Task: estimate the r²SCAN, quasi-harmonic to first order result for GaNTi2 in P6_3/mmc, no. 194.
Answer: thermal expansion along c at 300 K by r2SCAN 6.5 10⁻⁶/K

Q: What does HSE06 hybrid DFT give for Sc2V3O8 in C2/m?
A: The calculated band gap is 2.10 eV.

Q: What does r²SCAN+rVV10 give for AgF6P in Fm-3m, no. 225?
A: The formation energy is -2.42 eV/atom.

Task: estimate the HSE06 hybrid DFT result for Al2Na2S3Te in C2, no. 5.
Answer: calculated least direct gap 4.11 eV

Q: What does r²SCAN+rVV10 give for α-CN2Sr in Pnma, no. 62?
A: The density is 3.23 g/cm³, the energy above competing phases is -395 meV/atom and the cohesive energy is 5.83 eV/atom.

Q: What does HSE06 hybrid DFT give for AgAsF6 in Fm-3m, no. 225?
A: The calculated band gap is 4.07 eV.

Task: estimate the r²SCAN+U result for Ba2O4V in P2_1/c, no. 14.
Answer: shear modulus 33 GPa and Young's modulus 85 GPa

Q: What does r²SCAN+DMFT at 600 K with a fixed double counting give for Fe7Ga in I4/mmm, no. 139?
A: The magnetic ions' share of the states at the poorer edge of the gap by DMFT, taken as 0 if there is no gap or a wide band sets it is 0.00 % and the mean lasting moment of the Fe atoms by DMFT is 1.63 μB.

Task: estimate the r2SCAN meta-GGA result for the (10-12) surface of Ti3NbIn2N2 in P3m1.
Answer: surface energy 1.70 J/m2

Task: estimate the the RPA on formation and cohesion (on r²SCAN's orbitals) result for scheelite-type KTcO4 in I41/a.
Answer: formation energy by the RPA -1.71 eV per atom
In experiments on it, the formation enthalpy is -1022 kJ/mol (assessed cycle from measured solution and combustion enthalpies).

Task: estimate the r2SCAN meta-GGA result for Rh2Zn5 in R-3m.
Answer: density 9.23 g/cm³, energy above competing phases 49 meV/atom, cohesive energy 2.97 eV/atom and states at Fermi level 0.20 per eV per atom

Task: estimate the r2SCAN meta-GGA result for Ir2O6Sr in P-31m, no. 162 (remark: the magnetic order is undecided).
Answer: largest atomic moment 0.72 μB and magnetisation 0.00 T

Q: What does r²SCAN+U give for Fe2GeO5 in P-1, no. 2?
A: The lead of the lowest order, collinear or not, over parallel spins is 48 meV per magnetic atom.

Q: What does HSE06 with spin-orbit coupling give for GaSe2Tl in I4/mcm, no. 140?
A: The excess of the least direct gap over the band gap by HSE06 with spin-orbit coupling is 0.00 eV and the narrowing of HSE06's band gap by spin-orbit coupling is 0.20 eV.

Task: estimate the HSE06 hybrid DFT result for monoclinic LiMnO2.
Answer: net magnetic moment 0.00 μB/atom

Task: estimate the diffusion Monte Carlo on cohesion (with LDA's fixed nodes, against r²SCAN) result for Li5O5Sb in C2/m, no. 12.
Answer: correction by diffusion Monte Carlo to the cohesive energy 0.05 eV per atom

Q: What does derived from the RPA on the spins' coupling (on r²SCAN+U's orbitals) give for MnC4N4H20Te2 in C2/c, no. 15 (remark: too small to rank the orders)?
A: The lead of the best antiparallel order over parallel spins by the RPA is 1 meV per magnetic atom.

Task: estimate the GW (G0W0@HSE06) result for orthorhombic SiSr2 (start: HSE06).
Answer: calculated band gap 1.01 eV

Task: estimate the r2SCAN meta-GGA result for Pd2Sn3 in P6_3/mmc, no. 194.
Answer: density 8.79 g/cm³, energy above competing phases 3 meV/atom, cohesive energy 4.00 eV/atom and states at Fermi level 0.30 per eV per atom

Task: estimate the r2SCAN meta-GGA result for the (010) surface plane of IrZr in Cmcm, no. 63.
Answer: work function 3.84 eV

Q: What does r2SCAN meta-GGA give for Al2AsCuSe2 in I-4m2, no. 119?
A: The net magnetic moment is 0.00 μB/atom.

Task: estimate the r2SCAN meta-GGA result for BCaN2Na in I-4m2, no. 119.
Answer: density 1.92 g/cm³, energy above competing phases 64 meV/atom and cohesive energy 4.81 eV/atom

Q: What does r2SCAN meta-GGA give for As2Se2Te in P2_1/c, no. 14?
A: The formation energy is -0.10 eV/atom.

Q: What does r2SCAN meta-GGA give for TiV5 in P-1, no. 2?
A: The formation energy is 0.03 eV/atom.

Task: estimate the r²SCAN+rVV10 result for AgGa2LiSe4 in I-4, no. 82.
Answer: net magnetic moment 0.00 μB/atom

Task: estimate the PBEsol+DMFT at 600 K with a fixed double counting, paramagnetic result for FeMnPd6 in P4/mmm, no. 123.
Answer: paramagnet's gap by DMFT 0.0 eV, largest instantaneous local moment along one axis by DMFT 4.23 μB and lasting local moment by DMFT 4.15 μB

Q: What does r2SCAN meta-GGA give for Be2MgTe3 in Cc, no. 9?
A: The density is 4.52 g/cm³, the energy above competing phases is 45 meV/atom and the cohesive energy is 3.31 eV/atom.

Q: What does r2SCAN meta-GGA give for Rh3AuZn4 in Pmmm?
A: The density is 11.56 g/cm³, the energy above competing phases is 7 meV/atom, the cohesive energy is 3.64 eV/atom and the states at Fermi level is 0.29 per eV per atom.

Task: estimate the r2SCAN meta-GGA result for B4FeLu in Pbam, no. 55.
Answer: bulk modulus 208 GPa

Q: What does r2SCAN meta-GGA give for BaPt2Sn2 in P2_1/m, no. 11?
A: The net magnetic moment is 0.00 μB/atom.

Q: What does r2SCAN meta-GGA give for the (11-20) surface plane of Cd4HgS5 in R3m, no. 160?
A: The surface energy is 0.42 J/m2.

Task: estimate the r2SCAN meta-GGA result for BaLaF5 in C2/c.
Answer: density 5.33 g/cm³, energy above competing phases 30 meV/atom and cohesive energy 5.83 eV/atom